Simulation summary

With DFT-PBEsol, we obtain for Sn1 Ti7 in No. 139 a volume of 17.1 Å³ per atom.
Calculations on C26H10F2N4S2 in No. 2 with HLE17 (remark: doubtful) yield a m_e* of 2.09 m_0.
With DFT-r2SCAN, we obtain for Bi2 O6 W1 in No. 12 (uniaxial strain ∥ [010]: -1.5%) a volume of 13.8 Å³ per atom. Experiment gives unstrained Bi2 O6 W1 (C2/m) a volume of 14.40 Å³/atom (diffraction).
With DFT-PBEsol, we obtain for HfWZr2Si4 in Pmm2 (on the lattice of HfWTi2Si4) a DOS near E_F (about ±0.2 eV) of 0.500 states/eV per atom.
With DFT (LDA), we obtain for Ag1 In1 Se2 in No. 166 a bulk modulus K of 81 GPa. In the lab, Ag1 In1 Se2 (chalcopyrite, I-42d) shows a bulk modulus of 42 GPa.
Calculations on O4 Pb2 Ti1 in No. 139 with DFT-HSE06 (remark: doubtful) yield a m_e* of 0.67 m_0.
Calculations on Ga1 In1 Se3 Te1 Zn1 in No. 1 (50% unlike-species pairs, P1 ordering) with PET-OMat-S (machine-learned potential) yield a volume of 28.7 Å³ per atom.
With DFT-r2SCAN, we obtain for N2 Pt1 in No. 205 (under biaxial strain of -0.8% in the (001) plane) a computed bandgap of 1.75 eV.
Calculations on Co3 Fe1 Hf2 in No. 194 with DFT-HSE06 yield a computed bandgap of 0.00 eV.
With rVV10, we obtain for C4H5N3O5 in No. 2 (under biaxial strain of -3.6% in the (001) plane) a volume of 9.3 Å³ per atom. When unstrained C4H5N3O5 (P-1) is measured, the volume is 9.84 Å³/atom (170 K, diffraction).
With SevenNet-0 (machine-learned potential), we obtain for Cl6 Ga1 Sb1 in No. 148 a lowest Γ-point phonon frequency excluding acoustic modes (imaginary reported as negative) of -70.70 cm^-1.
With DFT-PBEsol, we obtain for Cu1 Mn2 O4 in No. 227 (parallel spin configuration) a volume of 9.6 Å³ per atom. As measured, Cu1 Mn2 O4 (Fd-3m) has a volume of 10.25 Å³/atom (diffraction).
With r2SCAN+D3(BJ), we obtain for O4 Pt1 Ti1 in No. 10 a volume of 10.7 Å³ per atom.
With DFT (LDA), we obtain for Cu2ZnPbS2Se2 in Fmm2 a volume of 21.6 Å³ per atom.
With HSE06+D3, we obtain for monoclinic ferrocene (C10H10Fe) (at p = 1 GPa) a longest Fe bond length in the first coordination shell of 2.045 Å and a ΔV/V of -7.760 %.
With DFT-PBEsol, we obtain for Co3 Ni1 in No. 187 a local orbital moment on the most magnetic species of 0.068 Bohr magnetons.
With HSE12s, we obtain for Re1 Ta8 in No. 139 a volume of 17.6 Å³ per atom.
With SOGGA, we obtain for Cr1 F6 K1 in No. 148 (moments aligned ↑↑↓) a DOS near E_F (about ±0.4 eV) of 0.519 states/eV per atom, a near-E_F spin polarization of 32.39 %, a largest on-site spin moment of 0.978 Bohr magnetons and a relative energy (ferromagnetic start = 0) of 21.24 meV per Cr atom.
Calculations on Ba1 Ca1 Mg4 P4 in No. 65 with DFT-PBEsol yield a m_e* of 0.28 m_0.
Calculations on Mg3Cd3S4Se2 in P3m1 (-3% biaxial strain in the (0001) plane) with PBEsol+D3 yield a directionally averaged hole effective mass (harmonic mean) of 0.451 m_0.
With PBE0-1/3, we obtain for Al2 Ca1 O6 Zr1 in No. 155 a computed lowest direct band-gap energy E_dir of 6.890 eV.
Calculations on Al1 Ir1 Lu1 in No. 189 with DFT-PBEsol yield a ρ_calc of 12.15 g/cm3, an avg. NN distance r_NN of 2.690 Å, a cell length a of 6.906 Å, a lattice parameter c of 3.912 Å and an average nearest-neighbor distance at the 15-coordinate Lu site of 3.166 Å.
With DFT-HSE06, we obtain for Pt2 Sc1 Sn1 in No. 63 (lattice parameters set to ScPt2Ge values) a computed bandgap of 0.00 eV.
With DFT-HSE06, we obtain for Al1 Ru2 Ti3 in No. 123 (lattice parameters set to Ti3Cu2Al values) a DOS near E_F (about ±0.2 eV) of 0.590 states/eV per atom, a Hill shear modulus of 79.58 GPa, a Young's modulus E in the Hill approximation of 206.4 GPa, an elastic stiffness coefficient c11 of 413.8 GPa, an elastic stiffness coefficient c12 of 50.64 GPa and an elastic stiffness coefficient c13 of 114.2 GPa.